Computed values

NiPtSi (P4/nmm) by DFT-r2SCAN => ΔEf -0.66 eV atom⁻¹
monoclinic Lu4Cu6S9 (#12) by DFT-PBE => ΔEf -1.14 eV atom⁻¹
orthorhombic Sm4Mg13Ni4Cd3 (#38), nonmagnetic calculation by DFT-r2SCAN => V/N 21.5 Å³ per atom
tetragonal SrCrP (#129) by DFT-r2SCAN => density 4.34 g/cm3, E_coh 3.68 eV atom⁻¹, electronic density of states at the Fermi level N(EF) 0.048 per eV per atom
HfTiO4 (Cmmm) by r2SCANh => ΔEf -3.54 eV atom⁻¹; vs measured: HfTiO4 (orthorhombic alpha-PbO2 type, disordered, Pbcn): formation enthalpy -3.513 eV/atom (powder, 298 K, oxide-melt solution calorimetry with tabulated oxide enthalpies)
cubic Be2C (#225) by DFT-PBE => ΔEf -0.23 eV atom⁻¹; vs measured: formation enthalpy -116.9 kJ/mol (298 K)
orthorhombic Ca5Pt3Au2 (#63) by DFT-r2SCAN => ΔEf -0.94 eV atom⁻¹
hexagonal CrCl3 (#193) by PBE with spin-orbit coupling, self-consistent => magnetic anisotropy energy density K (self-consistent GGA-PBE) -0.15 MJ/m³, MCA energy per magnetic site (SCF, PBE) -0.093 meV
orthorhombic AgCd (#51) by DFT-r2SCAN => V/N 18.7 Å³ per atom; vs measured: AgCd (Pm-3m): volume 18.46 Å³/atom (diffraction)
V2F9 (P1) by r2SCAN+U => calculated band gap 0.11 eV
BaAu2SnSe4 (I222) by DFT-HSE06 => calculated band gap 1.23 eV
tetragonal KCuO (#139) by r2SCAN+rVV10 => calculated band gap 1.59 eV